Simulation summary

M'-YTaO$_4$(010) surface, film thickness 10.8 Å by GGA-PBEsol → γ$_{surf}$ 0.74 J m⁻²
epsilon-Fe2N-type W$_2$C, Ti at the W position (Ti$_{\mathrm{W}}$), 16.7% Ti doping by GGA-PBE → density of states N(E) averaged over approximately E$_F$ ± 0.4 eV 0.444 states/eV per atom
ordered In$_{0.25}$Ga$_{0.75}$Se (P3m1) by PBE0@PBE → theoretical band-gap energy 2.08 eV
chalcopyrite CuAlS$_2$, neutral Al-on-Cu antisite (Al$_{\mathrm{Cu}}$), 32 atoms/cell by GGA-PBEsol → average displacement of first-nearest-neighbor atoms away from the defect site 0.025 Å, maximum displacement of a host atom from its unrelaxed position 0.086 Å
CoNiAl3 (R3m), Zn substituting for Ni, 25% Zn by GGA-PBEsol → density of states N(E) averaged over approximately E$_F$ ± 0.4 eV 0.727 states/eV per atom, spin polarization near the Fermi level -25.56 %, highest spin magnetic moment among all atomic sites 1.122 μB
NiAs-type CrSb(10-10) surface, film thickness 13.9 Å by LDA (remark: doubtful: it includes the strain energy of another functional's geometry) → γ$_{surf}$ 1.27 J m⁻²
rutile IrO$_2$(110) surface, film thickness 9.6 Å by GGA-PBE → density of states N(E) averaged over approximately E$_F$ ± 0.2 eV 0.701 states/eV per atom
Mg1 O6 Pb1 Sn2 (R3), N at the O position (N$_{\mathrm{O}}$) (3-fold site), substitution level 1/18 by SevenNet-l3i5 (machine-learned potential) → substitutional energy 3.78 eV
Mo4 Ta1(110) surface (I4/m), film thickness 14.9 Å by rev-vdW-DF2 → density of states N(E) averaged over approximately E$_F$ ± 0.2 eV 0.596 states/eV per atom
2H-MoS$_2$ (P6$_3$/mmc), Ta at the Mo position (Ta$_{\mathrm{Mo}}$), substitution level 1/8 by PBE+D3(BJ) → cell parameter a 3.176 Å, unit-cell parameter c 11.92 Å, ⟨d$_{NN}$⟩ (dopant site, 6-fold coordination) 2.430 Å, relative variation of the volume per atom 0.490 %
phenacite-type Ge$_3$N$_4$(0001) surface, film thickness 7.8 Å by PBE0@PBE → ionisation energy 7.18 eV
Au4 Pb2 Zr3 (P-62m) by GGA-PBEsol → density of states N(E) averaged over approximately E$_F$ ± 0.4 eV 0.478 states/eV per atom
2H-WTe$_2$, isolated sheet, 1 layer thick by MS2 → m$_h$* (harmonic average over directions) 0.401 m_0
ordered Hf$_{0.5}$Zr$_{0.5}$C(110) surface (P4/mmm), film thickness 7.0 Å by GGA-PBEsol → γ$_{surf}$ 1.92 J m⁻²
RbNaTiO3 (C2/c) by GGA-PBEsol → atomic volume 14.8 Å³ per atom
AlCu (C2/m) by GGA-PBE → minimum atomic pair distance r$_{min}$ 2.554 Å
K3 Nb2 O9 Ta1 (Cm), N at the O position (N$_{\mathrm{O}}$) (site 6 of 6), 5.56% N doping by GGA-PBEsol (remark: doubtful) → theoretical largest eigenvalue gap in the neighborhood of the Fermi level 1.439 eV, theoretical energy separation between the highest filled and lowest empty states 0.000 eV
Ag1 Au1(11-20) surface (R-3m), film thickness 4.3 Å by GGA-PBEsol → density of states N(E) averaged over approximately E$_F$ ± 0.2 eV 0.252 states/eV per atom
ordered Sn$_{0.5}$Ge$_{0.5}$Te(010) surface (Cm), film thickness 4.3 Å by GGA-PBEsol → theoretical direct gap E$_g$,dir 0.631 eV
RhPd2 (P-3m1) by GGA-PBE → atomic volume 14.9 Å³ per atom
Co1 Hf1 Si1 (F-43m) by r2SCAN+rVV10 → net magnetization 0.33 μ_B/atom
Ge1 N4 Sn2 (P2$_1$/m) by PET-MAD-S 1.6+D3(BJ) (machine-learned potential) → formation energy per atom 0.06 eV/atom
Cs2S3 (Cmc21), (100) surface, 7.6 Å film by LDA (remark: doubtful: it includes the strain energy of another functional's geometry) → γ$_{surf}$ 0.30 J m⁻²
Hf1 O4 W1 (Pmmm) by GGA-PBE → density of states N(E) averaged over approximately E$_F$ ± 0.4 eV 0.517 states/eV per atom
As1 P1 Si1 Zn1 (R3m) by PBE+D3 → density of states N(E) averaged over approximately E$_F$ ± 0.2 eV 0.274 states/eV per atom, mean Fermi velocity ⟨v$_F$⟩ 4.333 10⁵ m/s
zincblende GaSb (F-43m) by PBE+D4 → Hill shear modulus 28.32 GPa, stiffness matrix element C44 36.06 GPa, S-wave velocity of the polycrystalline material 2.253 km s⁻¹; vs experimental value: shear modulus = 34 GPa (polycrystal, 298 K), C44 = 43.3 GPa (cubic, 298 K), transverse speed of sound = 2.52 km/s
Al4PAs3 (Pmm2) by PBE0@PBE → theoretical largest eigenvalue gap in the neighborhood of the Fermi level 2.583 eV, theoretical energy separation between the highest filled and lowest empty states 2.583 eV
vacancy-ordered double perovskite Cs$_2$SnI$_6$, neutral Cs monovacancy (V$_{\mathrm{Cs}}$), 36 atoms/cell by GGA-PBE → average displacement of first-nearest-neighbor atoms away from the defect site 0.064 Å, maximum displacement of a host atom from its unrelaxed position 0.067 Å
diamond-cubic Ge (Fd-3m) by r²SCAN → atomic volume 22.9 Å³ per atom; vs experimental value: volume = 22.64 Å³/atom (298 K, diffraction)
Zr$_2$CS MAX phase (P6$_3$/mmc), neutral S monovacancy (V$_{\mathrm{S}}$), 32 atoms/cell by r²SCAN → density of states N(E) averaged over approximately E$_F$ ± 0.4 eV 0.266 states/eV per atom
ordered Ga$_{0.6}$Al$_{0.4}$P (Cm), neutral P monovacancy (V$_{\mathrm{P}}$) (site 2 of 5), 30 atoms per supercell, pure elements as reference by GGA-PBEsol → ΔE$_f$ 4.00 eV
Nb1 O4 Ti1 (P-42$_1$m), neutral Ti monovacancy (V$_{\mathrm{Ti}}$), 24 atoms per supercell, pure elements as reference by MACE-MPA-0 (machine-learned potential) → ΔE$_f$ 3.71 eV